Calculated properties

Q: What does r2SCAN give for ordered Mg0.5Zn0.5O (space group No. 156)?
A: The volume is 11.8 Å³/atom.

Task: estimate the r2SCAN result for antifluorite potassium telluride.
Answer: volume 45.7 Å³/atom
As measured, it has a volume of 45.15 Å³/atom (diffraction).

Q: What does r2SCAN give for aluminum tantalate (space group No. 8) (50% unlike-species pairs, Cm ordering)?
A: The volume is 12.7 Å³/atom.
When AlTaO4 (C2/m) is measured, the volume is 11.73 Å³/atom (diffraction).

Task: estimate the PBEsol result for hafnium nitride (space group No. 225) (at 9 GPa).
Answer: volume 11.0 Å³/atom
Experimentally, HfN (Fm-3m) at ambient pressure has a volume of 11.53 Å³/atom (diffraction).

Task: estimate the PET-OMat-S (machine-learned potential) result for lead iron tantalate (space group No. 25) (remark: not the ground state).
Answer: volume 13.4 Å³/atom

Task: estimate the WC result for tantalum (space group No. 229).
Answer: volume 17.8 Å³/atom
In the lab, it shows a volume of 18.06 Å³/atom (diffraction).

Q: What does MACE-MPA-0 (machine-learned potential) give for WMo2Al (space group Ama2) (-2.4% uniaxial strain along [001])?
A: The volume is 15.2 Å³/atom.

Q: What does PBEsol give for spinel magnesium gallate ((001) biaxial strain, ε = -1%)?
A: The volume is 10.4 Å³/atom.

Q: What does PBE give for Co3BGe (space group No. 140)?
A: The volume is 10.8 Å³/atom.

Task: estimate the PBEsol result for TiNbGeSi3 (space group C222).
Answer: volume 14.5 Å³/atom

Q: What does rigid-ion Morse (force field) give for Ba2TiSnO6 (space group No. 225) (at 9 GPa)?
A: The volume is 12.7 Å³/atom.

Q: What does PBEsol give for rock-salt cesium chloride (space group No. 225)?
A: The volume is 41.1 Å³/atom.
Experiment gives it a volume of 43.24 Å³/atom (diffraction).

Q: What does PBEsol give for SrCd2Sb2 (space group P-3m1)?
A: The volume is 29.7 Å³/atom.
Experiment gives it a volume of 30.04 Å³/atom (diffraction).

Q: What does RPBE give for HfZr3 (space group P-6m2)?
A: The volume is 23.7 Å³/atom.

Q: What does SevenNet-0 (machine-learned potential) give for perovskite gadolinium scandate?
A: The volume is 12.8 Å³/atom.
As measured, it has a volume of 12.47 Å³/atom (diffraction).

Q: What does RPBE give for ordered Sn0.25Si0.75 (space group No. 160) ([0001] axis strained uniaxially by +3%)?
A: The volume is 25.2 Å³/atom.

Task: estimate the GFN1-xTB (tight binding) result for ordered In0.5Ga0.5N (space group No. 115).
Answer: volume 14.8 Å³/atom

Task: estimate the PBE result for ZnCdCu4O6 (space group No. 8).
Answer: volume 12.8 Å³/atom

Task: estimate the PBE+D3(BJ) result for Au4C3 (space group R-3m).
Answer: volume 14.3 Å³/atom

Task: estimate the PET-OMat-S (machine-learned potential) result for MnNiP (space group P-62m) (+1.6% biaxial strain in the (11-20) plane).
Answer: volume 11.5 Å³/atom

Task: estimate the PBE+D3(BJ) result for Li2AuSb (space group No. 216).
Answer: volume 16.9 Å³/atom
When it is measured, the volume is 16.71 Å³/atom (diffraction).

Q: What does vdW-DF-C09 give for CsKMgSe2 (space group No. 115)?
A: The volume is 33.7 Å³/atom.

Task: estimate the PBE+D3(BJ) result for CsH2PO4 (space group P21).
Answer: volume 15.0 Å³/atom
In the lab, it shows a volume of 14.64 Å³/atom (diffraction).

Task: estimate the rev-vdW-DF2 result for ordered GeSe0.75S0.25 (space group No. 6).
Answer: volume 22.8 Å³/atom